Au (space group Fm-3m) | MACE-MPA-0 (machine-learned potential) | volume per atom: 18.1 Å3/atom [observed: volume 16.96 Å³/atom (diffraction)]
ordered Mg₀.₂₅Zn₀.₇₅O (space group Pm, monoclinic), (010)-plane biaxial strain: +0.75% | r2SCAN | volume per atom: 11.9 Å3/atom
ordered In₀.₂₅Ga₀.₅Al₀.₂₅Sb (space group Pmm2, orthorhombic), -1.5% uniaxial deformation along [100] | PET-OMAD-S (machine-learned potential) | volume per atom: 29.9 Å3/atom
TaNb₂C₃ (space group P6̄m2, hexagonal) | SevenNet-l3i5 (machine-learned potential) | volume per atom: 13.3 Å3/atom
cubic NaTaO₃, at a pressure of 8 GPa | LDA | volume per atom: 11.6 Å3/atom [observed: NaTaO3 (Pm-3m) at ambient pressure: volume 12.15 Å³/atom (diffraction)]
ScAlO₃ (space group R3, rhombohedral), R3 ordering, 71% unlike pairs | rigid-ion Morse (force field) | volume per atom: 10.1 Å3/atom [observed: ScAlO3 (Pnma): volume 9.30 Å³/atom (293 K, diffraction)]
Co2Ge (space group Pnma) | PBE | volume per atom: 11.6 Å3/atom
ordered ZnSn₀.₅Ge₀.₅O₃ (space group R3, rhombohedral) | LDA | volume per atom: 10.2 Å3/atom
Ni7AuIn4 (space group P-6m2), at 8 GPa | PBEsol | volume per atom: 13.6 Å3/atom
MgPb₄Se₃Te₂ (space group Cm, monoclinic) | GFN1-xTB (tight binding) | volume per atom: 26.4 Å3/atom
HfNbCN (space group P4/mmm, tetragonal), (001)-plane biaxial strain: +0.5% | PBE | volume per atom: 11.6 Å3/atom
ordered Zn₀.₅Cd₀.₅Ga₀.₅Al₁.₅O₄ (space group R3m, rhombohedral), (0001)-plane biaxial strain: +0.75% | r2SCAN | volume per atom: 10.3 Å3/atom
NiCu₃ (space group Pm3̄m, cubic) | EAM (force field) | volume per atom: 11.6 Å3/atom
InGaAlP₃ (space group P3m1, trigonal), (101̄0)-plane biaxial strain: +2% | PBEsol | volume per atom: 22.5 Å3/atom
Mn2AuAl (space group P4/mmm) | PBEsol | volume per atom: 14.6 Å3/atom
NbSb₂O₆ (space group Pbca, orthorhombic) | PBEsol | volume per atom: 13.6 Å3/atom
MoHfCN (space group R3m, rhombohedral) | PBE | volume per atom: 11.2 Å3/atom
Mg₃Mn₄O₇ (space group Immm, orthorhombic), (100)-plane biaxial strain: -1.2% | PBEsol | volume per atom: 9.8 Å3/atom
2H-WSSe (space group P63mc), +2% biaxial strain in the (0001) plane | PET-OMat-S+D3(BJ) (machine-learned potential) | volume per atom: 19.3 Å3/atom
YLu₃Ni₄Sb₄ (space group P4̄3m, cubic) | r2SCAN | volume per atom: 20.4 Å3/atom
Pb2SnTiO6 (space group P21/c), -1.5% biaxial strain in the (001) plane | PET-OMAD-S (machine-learned potential) | volume per atom: 12.5 Å3/atom
Pb2ZrTiO6 (space group P4/mmm), at 2.5 GPa | PBEsol | volume per atom: 12.9 Å3/atom
Fe₃CoPt₄Mn₄ (space group Pmm2, orthorhombic) | PBE | volume per atom: 14.0 Å3/atom
InAlS₃ (space group P6₃/mmc, hexagonal) | PBE+D3(BJ) | volume per atom: 20.5 Å3/atom